Simulation summary

We ran GGA-PBE on a neutral Zn-on-Ga antisite defect (Zn_Ga) in IGZO (R3m) (simulation box of 28 atoms) (remark: doubtful: the moment doesn't fit the electron count, so bands are partly filled on this k-mesh) and found that its net spin magnetic moment per cell is 0.811 Bohr magnetons and its max. atomic spin moment ms is 0.144 Bohr magnetons.

We ran PBE+D3(BJ) on Se₄SnTa (P2/m) and found that its mean density of states in a window of roughly ±0.2 eV centred on EF is 0.422 states/eV per atom.

We ran revPBE on alpha-germanium telluride(112̄0) surface (12.5 Å thick layer) (remark: doubtful: it includes the strain energy of another functional's geometry) and found that its surface energy γ is 0.1 J/m2.

When PtTe (R3̄m) is calculated with r²SCAN, the mean density of states in a window of roughly ±0.2 eV centred on EF is 0.440 states/eV per atom and the mean Fermi velocity ⟨vF⟩ is 8.325 10⁵ m/s.

When O₆RuSr₂Zr (I4/m) is calculated with DFT-LDA, the mean density of states in a window of roughly ±0.4 eV centred on EF is 0.324 states/eV per atom, the spin polarization P close to the Fermi level is -53.85 % and the max. atomic spin moment ms is 1.240 Bohr magnetons.

In experiments on bulk Mg2Ge (Fm-3m), the smallest direct gap is 1.64 eV. We ran GGA-PBE on cubic magnesium germanide(111) surface (11.1 Å thick layer) and found that its theoretical direct gap Eg,dir is 0.726 eV.

We ran GGA-PBE on the neutral S vacancy (V_S) (next to 1 Mo and 2 Re) in a sheet of MoNbReS₆ (simulation box of 27 atoms) and found that its E_vac − E_VBM is 5.6 eV.

When N-site C (C_N) (next to 2 Al and 2 Ga) in ordered Ga₀.₂Al₀.₈N (Imm2) (20% C doping) is calculated with GGA-PBE (remark: doubtful), the net spin magnetic moment per cell is 0.112 Bohr magnetons and the max. atomic spin moment ms is 0.024 Bohr magnetons.

We ran r²SCAN on ordered GaP₀.₂As₀.₄Sb₀.₄(112̄0) surface (R3m) (4.1 Å thick layer) and found that its electron affinity (EA) is 3.7 eV.

We ran r²SCAN on a neutral Ti-on-Ba antisite defect (Ti_Ba) in Ba₂O₆SnTi (Amm2) (simulation box of 30 atoms) (remark: doubtful: the moment doesn't fit the electron count, so bands are partly filled on this k-mesh) and found that its net spin magnetic moment per cell is 1.669 Bohr magnetons and its max. atomic spin moment ms is 0.683 Bohr magnetons.

When a free-standing 2D crystal of bismuth bromide is calculated with WC, the electron affinity (EA) is 4.3 eV.

We ran r²SCAN on Se-site Sb (Sb_Se) in S₃SeSnTi (P3m1) (substitution level 1/4) (remark: doubtful: it includes the strain energy of another functional's geometry) and found that its energy of substitution is 2.0 eV.

When a neutral O interstitial in CsRbGeF6 (F-43m) (36-atom cell) is calculated with GGA-PBE, the greatest distance moved by any host atom is 1.037 angstrom.

When a neutral O interstitial in Zr3PtS8 (R-3m) (24-atom cell, from the pure elements) is calculated with SevenNet-l3i5+D3(BJ) (machine-learned potential), the defect formation enthalpy ΔHf is 2.0 eV.

We ran DFT-LDA on CoTa₂ (I4/mcm) and found that its mean density of states in a window of roughly ±0.2 eV centred on EF is 0.869 states/eV per atom.

We ran MACE-MPA-0 (machine-learned potential) on the neutral N vacancy (V_N) in rock salt zirconium nitride (in the zirconium-rich limit, using a cell of 32 atoms) and found that its defect formation enthalpy ΔHf is -0.5 eV.

When a free-standing 2D crystal of Se₆Sn₂Ti (R3̄) (1-layer) is calculated with rev-vdW-DF2 (remark: doubtful: it includes the strain energy of another functional's geometry), the formation enthalpy is -0.5 eV atom⁻¹.

As measured, CoGe (P213) has a band gap of 0 eV (metallic, no gap). We ran GGA-PBE on monoclinic cobalt monogermanide and found that its theoretical Eg is 0.0 eV.

When the (100) surface of SrCa2F6 (I4/mmm) (7.8 Å film) is calculated with GGA-PBEsol, the electron affinity (EA) is 1.0 eV.

As measured, Sn3N4 (γ, spinel, Fd-3m) has a band gap of 1.55 eV. We ran HSEsol on β-Sn3N4 (P63/m) and found that its theoretical direct gap Eg,dir is 1.297 eV.

We ran optB88-vdW on the neutral Mo vacancy (V_Mo) in MoSSe₃Ta (P3m1) (24-atom host supercell, chemical potentials taken from the elemental phases) (remark: doubtful: it includes the strain energy of another functional's geometry) and found that its defect formation enthalpy ΔHf is 4.7 eV.

We ran PBE0 on ordered Al₀.₇₅Ga₀.₂₅Sb (P4̄3m) and found that its theoretical Eg is 1.8 eV.

When zirconium germanate(001) surface (I4₁/a) (5.3 Å thick layer) is calculated with PBE0@PBE, the E_vac − E_VBM is 9.1 eV.

We ran r²SCAN on the neutral W vacancy (V_W) (site 2 of 2) in tungsten mononitride (P6₃/mmc) (simulation box of 32 atoms) and found that its mean density of states in a window of roughly ±0.4 eV centred on EF is 0.302 states/eV per atom.